Computed values

La₂SeS₂ [P3̄m1]; r2SCAN+rVV10; E_form: -2.45 eV/atom
Ni₂Lu₇Te₂ [Imm2]; r2SCAN meta-GGA; μ_0M: 0.021 T; spin polarisation at the Fermi level: 6 %
Sn₃Ag₂Sr₂ [C2/m]; r2SCAN meta-GGA; ε_2 at 3 eV excluding the intraband (Drude) term: 10; ε_2 at 5 eV excluding the intraband (Drude) term: 5.1
Hf4NiGa [P4/mcc]; r2SCAN meta-GGA; magnetization M: 0.09 Bohr magnetons per atom
OsCuSr₂O₆ [I4/m]; r2SCAN+U; energy width ΔE of the hyperbolic window: 0.00 eV; mean ε2 over 800–2500 nm (interband only, no Drude term): 1.3
AlGaNbTi [Pmmm]; r2SCAN meta-GGA; volume-normalised absorption cross-section of a small spherical particle in water over 400–700 nm: 16 μm²/μm³; volume-normalised absorption cross-section of a small spherical particle in water over 700–1350 nm: 5.6 μm²/μm³
Y2Mo3Ge4 [Pnma]; r2SCAN meta-GGA; Mo–Ge nearest-neighbor distance: 2.58 Å; Y–Ge nearest-neighbor distance: 2.81 Å
Au₃La₂Sb [Fmmm]; r2SCAN meta-GGA; minimum Au–Au interatomic distance: 2.74 Å; Au–Sb nearest-neighbor distance: 2.76 Å; La–Au nearest-neighbor distance: 3.27 Å
Zn₅HfSc₂ [I4/mmm]; r2SCAN meta-GGA; volume per atom: 16.9 A^3/atom
Y6ZrS8 [Fm-3m]; r2SCAN meta-GGA; Y 4d orbital occupancy per atom: 2.1; Zr 4d orbital occupancy per atom: 3.0; occupied Zr 4d band center relative to the Fermi level: -3.25 eV; S 3p orbital occupancy per atom: 4.7; occupied S 3p band center relative to the Fermi level: -5.14 eV
Ca2PdGa6 [P-3m1]; r2SCAN meta-GGA; unscreened free-carrier plasma energy ħω_p: 5.25 eV; smallest principal Drude plasma energy ħω_p: 5.09 eV; lowest-energy plasmon: 13.74 eV; localized surface plasmon resonance quality factor −ε_1/ε_2 at 633 nm: 0.74; solar absorptivity of the opaque material: 30 %; T_vis of a 10 nm film: 25 %
SnRh₂ [Pnma]; r2SCAN meta-GGA; volume per atom: 15.7 A^3/atom [measured: volume 15.94 Å³/atom (diffraction)]